Simulation summary

1T-HfS2 (P-3m1), sheet, 2 layers by HSE06@PBE -> calculated smallest direct gap 3.060 eV
WMoSe4 (C2/m) by r2SCAN meta-GGA -> calculated smallest direct gap 1.445 eV; vs measured: WMoSe4 (alloy, P63/mmc): smallest direct gap 1.6 eV (80 K, reflectance)